First-principles data

YCuSnS3 (space group #11)
functional: LDA
remark: doubtful: it includes the strain energy of another functional's geometry
ΔE<sub>f</sub>: -1.17 eV per atom

vacancy-ordered double perovskite Cs2PtCl6 (space group Fm-3m), +1.6% uniaxial strain along [110], other dimensions held
functional: DSH
calculated band gap: 5.17 eV
lab value: unstrained Cs2PtCl6 (Fm-3m): optical gap 2.16 eV (powder)

Ni<sub>7</sub>Cu<sub>2</sub> (space group P-31m), at 12 GPa
functional: GGA-PBEsol
calculated band gap: 0.00 eV

SiAs2O7 (space group P63/m)
functional: AK13
calculated band gap: 4.33 eV